Calculated properties

* Ta7Fe6 in R-3m: GGA-PBEsol volume 14.1 Å³ per atom
* BaZnO2 in Pna21: r2SCAN+D3(BJ) volume 16.8 Å³ per atom; vs measured: BaZnO2 (P3121): volume = 16.84 Å³/atom (diffraction)
* YZnNiGe2 in I-4m2: SevenNet-l3i5 (machine-learned potential) volume 17.3 Å³ per atom
* Zr4NiBi2 in I4/mcm: GGA-PBEsol volume 22.3 Å³ per atom
* ZrIr2Co in C2/m: GGA-PBEsol volume 14.4 Å³ per atom
* SrIr2In2 in Fmmm: r2SCAN meta-GGA volume 22.6 Å³ per atom
* Cd2Zn4S2TeSe3 in Cm: r2SCAN meta-GGA volume 24.5 Å³ per atom
* ScAl4N5 in Imm2: HSE06 hybrid DFT volume 11.1 Å³ per atom
* MnZn12 in Im-3: MACE-MPA-0 (machine-learned potential) volume 15.4 Å³ per atom
* zircon-type yttrium chromate(V): PET-OMat-S (machine-learned potential) volume 13.5 Å³ per atom; vs measured: volume = 13.17 Å³/atom (diffraction)
* Nb3GeC in Cmcm: MS-B86bl volume 14.7 Å³ per atom
* Al3BP4 in Cm: rev-vdW-DF2 volume 18.2 Å³ per atom